The (0001) face of trigonal tellurium (9.9 Å film) was studied in r2SCAN, where its electron work function equals 4.66 eV. Measurements on Te (P3121) find a work function of 4.95 eV. Within RPBE, the (1 0 0) face of Hf3N6Nb2Ti (space group C2/m) (6.7 Å film) is found to have an electron work function of 1.96 eV. Within PBEsol, the (11-20) face of BrCu2Se (space group R3m) (7.7 Å film) is found to have an electron work function of 5.32 eV. The (0 0 1) face of cubic cobalt monogermanide (9.3 Å film) was studied in PBE, where its electron work function equals 4.48 eV.